Computed values

## Mg2Ni4AsP3 [Amm2, orthorhombic], [100]–[001] shear strain: +3.6%
MACE-MPA-0 (machine-learned potential) results
remark: without LO-TO splitting
highest-frequency Γ mode without LO–TO splitting: 445 1/cm

## MgSiO3 post-perovskite [Cmcm, orthorhombic], uniaxial [010] strain of +1%
DFT-PBEsol results
remark: without LO-TO splitting
highest-frequency Γ mode without LO–TO splitting: 805 1/cm
experiment: unstrained MgSiO3 (R-3): highest zone-centre phonon 802 cm⁻¹ (powder, 293 K, Raman spectroscopy)

## VAs [I41md]
DFT-PBEsol results
remark: without LO-TO splitting
highest-frequency Γ mode without LO–TO splitting: 314 1/cm

## Y2ZnIn [Fm-3m, cubic], (110) in-plane biaxial strain of +1.5%, no out-of-plane cell relaxation
DFT-HSE06 results
remark: without LO-TO splitting
highest-frequency Γ mode without LO–TO splitting: 148 1/cm

## Mg2SiGeP4 [I-4]
SG4 results
remark: without LO-TO splitting
highest-frequency Γ mode without LO–TO splitting: 477 1/cm

## cubic perovskite SrFeO3 [Pm-3m, cubic], uniaxial [001] strain of +3%
HISS results
remark: without LO-TO splitting
highest-frequency Γ mode without LO–TO splitting: 561 1/cm
experiment: unstrained SrFeO3 (cubic perovskite, Pm-3m): highest zone-centre phonon 559 cm⁻¹ (300 K, far-infrared ellipsometry)

## tetragonal SiS2 [I-42d, tetragonal], uniaxial [100] strain of -0.5%
DFT-r2SCAN results
remark: without LO-TO splitting
highest-frequency Γ mode without LO–TO splitting: 547 1/cm
experiment: unstrained SiS2 (bulk chain structure of edge-sharing tetrahedra, Ibam): highest zone-centre phonon 630 cm⁻¹ (Raman)

## Cs2Ag2TiS4 [C222, orthorhombic]
DFT (LDA) results
remark: without LO-TO splitting
highest-frequency Γ mode without LO–TO splitting: 420 1/cm

## VB [Pnma, orthorhombic]
DFT-PBEsol results
remark: without LO-TO splitting
highest-frequency Γ mode without LO–TO splitting: 801 1/cm

## YAgZnAl2 [I4mm, tetragonal]
PET-MAD-S 1.6 (machine-learned potential) results
remark: without LO-TO splitting
highest-frequency Γ mode without LO–TO splitting: 294 1/cm

## Mn2B [I4/mcm, tetragonal], (100) in-plane biaxial strain of +1%
MACE-MPA-0 (machine-learned potential) results
remark: without LO-TO splitting
highest-frequency Γ mode without LO–TO splitting: 446 1/cm

## AlGaSnI6 [R3, rhombohedral]
DFT (LDA) results
remark: without LO-TO splitting
highest-frequency Γ mode without LO–TO splitting: 384 1/cm

## TaWMoP3 [R3, rhombohedral]
PET-OMat-S (machine-learned potential) results
remark: without LO-TO splitting
highest-frequency Γ mode without LO–TO splitting: 393 1/cm

## Bi2O2S [Pnnm]
DFT (LDA) results
remark: doubtful; without LO-TO splitting
highest-frequency Γ mode without LO–TO splitting: 538 1/cm

## La2Ni4ZnGe3 [P-4m2], on the lattice of La2Rh4ZnGe3
DFT-PBEsol results
remark: without LO-TO splitting
highest-frequency Γ mode without LO–TO splitting: 199 1/cm

## BaPdInAl [R3m, rhombohedral]
PET-OMat-S (machine-learned potential) results
remark: without LO-TO splitting
highest-frequency Γ mode without LO–TO splitting: 257 1/cm

## TaNb2SiC4 [P3m1, trigonal], 4.5 GPa
DFT-r2SCAN results
remark: without LO-TO splitting
highest-frequency Γ mode without LO–TO splitting: 745 1/cm

## AlNbO4 [I4_1md, tetragonal]
DFT-PBEsol results
remark: without LO-TO splitting
highest-frequency Γ mode without LO–TO splitting: 847 1/cm

## In3Ga2P3Sb2 [R3m], +1% uniaxial strain along [1-100]
DFT-PBEsol results
remark: without LO-TO splitting
highest-frequency Γ mode without LO–TO splitting: 344 1/cm

## MgZn3S2Se2 [R3m, rhombohedral], uniaxial [0001] strain of -1%
DFT-r2SCAN results
remark: without LO-TO splitting
highest-frequency Γ mode without LO–TO splitting: 386 1/cm

## Sn3Si2 [Imm2, orthorhombic], uniaxial [010] strain of +0.5%
SevenNet-l3i5 (machine-learned potential) results
remark: without LO-TO splitting
highest-frequency Γ mode without LO–TO splitting: 404 1/cm

## 2H-YCuO2 [P63/mmc], -1% biaxial strain in the (0001) plane
DFT-r2SCAN results
remark: without LO-TO splitting
highest-frequency Γ mode without LO–TO splitting: 735 1/cm

## PbSe2 [I4/mcm, tetragonal], 1.5 GPa
DFT-r2SCAN results
remark: doubtful: the k-mesh, or the interpolation on it, may be too coarse; without LO-TO splitting
highest-frequency Γ mode without LO–TO splitting: 270 1/cm

## CaMg2Au3 [P4/mmm, tetragonal]
DFT-PBEsol results
remark: without LO-TO splitting
highest-frequency Γ mode without LO–TO splitting: 251 1/cm

## MgTiPt2 [P4/mmm, tetragonal]
DFT-PBEsol results
remark: without LO-TO splitting
highest-frequency Γ mode without LO–TO splitting: 315 1/cm

## YPd7 [Fm-3m, cubic]
SevenNet-l3i5 (machine-learned potential) results
remark: without LO-TO splitting
highest-frequency Γ mode without LO–TO splitting: 218 1/cm

## Sc2IrAg [P4/mmm, tetragonal]
DFT-PBEsol results
remark: without LO-TO splitting
highest-frequency Γ mode without LO–TO splitting: 273 1/cm

## SrGeAs2O8 [C2/m, monoclinic]
CAM-B3LYP results
remark: without LO-TO splitting
highest-frequency Γ mode without LO–TO splitting: 978 1/cm

## PtSnO [P3m1, trigonal]
r2SCAN+rVV10 results
remark: without LO-TO splitting
highest-frequency Γ mode without LO–TO splitting: 394 1/cm

## In2Ga2AlAs5 [I-4m2, tetragonal]
DFT-HSE06 results
remark: without LO-TO splitting
highest-frequency Γ mode without LO–TO splitting: 370 1/cm

## CuCdAlS3 [Cm, monoclinic], (001) in-plane biaxial strain of -2%
DFT-HSE06 results
remark: without LO-TO splitting
highest-frequency Γ mode without LO–TO splitting: 478 1/cm

## TiMo3N4 [P-6m2, hexagonal]
PET-OMAD-S (machine-learned potential) results
remark: without LO-TO splitting
highest-frequency Γ mode without LO–TO splitting: 655 1/cm